Simulation summary

Formula  Symmetry  System  Theory  Remark  Mean atomic volume [Å³ per atom]  experiment
rhombohedral Fe3AlN4  R3m, rhombohedral  -  PBEsol  -  9.5  -
trigonal Fe2In3  P-3m1, trigonal  biaxially strained by +1% in the (0001) plane  HSE06  -  20.4  -
B2 TaRu  Pm-3m, cubic  P = 1.5 GPa  LAK  -  16.3  TaRu (Pm-3m) at ambient pressure: volume 16.19 Å³/atom (diffraction)
orthorhombic ordered In0.75Al0.25As0.5Sb0.5  Amm2, orthorhombic  -  r2SCAN  -  30.2  -
cubic SnTe (tin telluride)  Pm-3m, cubic  -  WC  -  27.7  SnTe (Fm-3m): volume 31.11 Å³/atom (diffraction)
Cr3Si-type Mo3Pt  -  biaxially strained by -2% in the (001) plane  MACE-MPA-0 (machine-learned potential)  -  15.4  unstrained Mo3Pt (Pm-3n): volume 15.50 Å³/atom (diffraction)
monoclinic La4SbP2Se  P2/m, monoclinic  -  PBEsol  -  28.5  -
CsNpAgS3  Cmcm  -  PBEsol  -  26.1  volume 26.86 Å³/atom (100 K, diffraction)
tetragonal Mn2Au3  I4/mmm, tetragonal  biaxially strained by +1% in the (001) plane  rSCAN  -  16.8  -
monoclinic C6H21GaN3P  Cc, monoclinic  -  PET-OMAD-S+D3(BJ) (machine-learned potential)  -  8.6  -
TiV2TaSi4  Pmm2  -  PET-OMAD-S (machine-learned potential)  doubtful: it relaxed to a cell whose proportions differ from the given one's by over 8%  14.0  -
Ti3NbC2N2  R-3m  at 9 GPa  GFN1-xTB (tight binding)  -  8.8  -
trigonal HfTi2SnS8  P3m1, trigonal  -  rVV10  -  21.7  -
trigonal ordered Ga2.5Al0.5BN4  P3m1, trigonal  P = 3 GPa  PBEsol  -  9.8  -
trigonal TiSi3NbC5  P3m1, trigonal  -  PBEsol  -  11.6  -
trigonal RhAgCuAl5  P3m1, trigonal  -  r2SCAN  -  15.4  -